Computed values

formula  space group  system  method  remark  result  experimental value
chalcopyrite AgAlSe₂  -  +2% strain along [001], no Poisson relaxation  WC  -  calculated smallest direct gap 1.012 eV  unstrained AgAlSe2 (I-42d): band gap = 2.55 eV
theta-Al₂O₃  -  uniaxial strain ∥ [100]: +2.4%  DFT-PBEsol  -  energy relative to the unstrained cell 3.021 meV/atom; uniaxial stress, positive in tension 4.556 GPa  -
Mg₂PbO₄  Fd-3m  -  DFT-r2SCAN  -  calculated smallest direct gap 1.126 eV  -
Bi₃FeO  Pm-3m  -  DFT-PBEsol  not the ground state  bulk modulus 74 GPa  -